Computed values

When β-GaS (space group #194) (at 1 GPa) is calculated with DD-PBE0, the calculated band gap is 2.5 eV. In the lab, GaS (P63/mmc) at ambient pressure shows a band gap of 2.55 eV (derivative of transmittance and reflectance spectra).

When Co6PtGe4 (cobalt platinum germanide) (space group #156) (-1.5% biaxial strain in the (0001) plane) is calculated with HSE, the calculated band gap is 0.0 eV.

We ran evGW0@r2SCAN on HfGeO4 (space group C2/m) and found that its calculated band gap is 6.1 eV.

When MgLa2NiIn intermetallic (space group #123) is calculated with r2SCAN+SOC, the calculated band gap is 0.0 eV.

When Ta4ReTe10 (space group Cm) (+1% biaxial strain in the (001) plane) is calculated with r2SCAN+rVV10, the calculated band gap is 0.0 eV.

When CaMg2Hg3O6 (calcium magnesium mercury oxide) (space group #12) is calculated with evGW0@PBEsol, the calculated band gap is 3.5 eV.

We ran HSE on PbHg2S3 (space group Cc) (on the lattice of CdHg2S3) and found that its calculated band gap is 2.1 eV.

When C6H2Br2N2O (space group #19) (at 3 GPa) is calculated with LDA, the calculated band gap is 1.6 eV.

When PbGe4SiN8 (space group I-4) is calculated with r²SCAN, the calculated band gap is 1.5 eV.

When HgInGa4Se8 (mercury indium gallium selenide) (space group #111) is calculated with GGA-PBEsol, the calculated band gap is 0.0 eV.

When Ag4SnBi intermetallic (space group #216) is calculated with HSE, the calculated band gap is 0.0 eV.

When ZrTiPd2Si2 (zirconium titanium palladium silicide) (space group #115) is calculated with WC, the calculated band gap is 0.8 eV.

We ran GFN1-xTB (tight binding) on B2PN (space group #122) and found that its calculated band gap is 2.9 eV.

We ran HSE on La3Au2 intermetallic (space group #139) (remark: doubtful: it relaxed to a cell whose proportions differ from the given one's by over 8%) and found that its calculated band gap is 0.0 eV.

When TiMo4In intermetallic (space group #216) (on the lattice of TiFe4In) is calculated with AM05, the calculated band gap is 0.0 eV.

When Pd7Al (space group P-1) is calculated with HISS, the calculated band gap is 0.0 eV.

We ran PBEsol+DMFT on Sr2MnF6 (strontium manganese fluoride) (space group #64) (on the lattice of Sr2CuF6) and found that its calculated band gap is 6.5 eV.

When SrGaSiH (space group #156) (+1.2% biaxial strain in the (10-10) plane) is calculated with r²SCAN, the calculated band gap is 0.7 eV.

We ran r²SCAN on Ta2Nb2CN3 (space group #8) (-3% uniaxial strain along [100], other dimensions held) and found that its calculated band gap is 0.0 eV.

We ran r²SCAN on ordered Mg0.5Zn0.5O (space group #156) and found that its calculated band gap is 2.3 eV. In the lab, Mg0.5Zn0.5O (alloy, P63mc) shows a band gap of 4.5 eV (film).

When K2BaCd2S4 (potassium barium cadmium sulfide) (space group #12) is calculated with HSE, the calculated band gap is 2.8 eV.

We ran r²SCAN on Pb4Sn3S6Se (space group Cm) (+1% uniaxial strain along [010]) and found that its calculated band gap is 0.4 eV.

When MgInH5 (space group Immm) is calculated with AM05, the calculated band gap is 1.0 eV.

When AgGaSTe (space group #160) is calculated with r2SCAN+D3(BJ), the calculated band gap is 0.4 eV.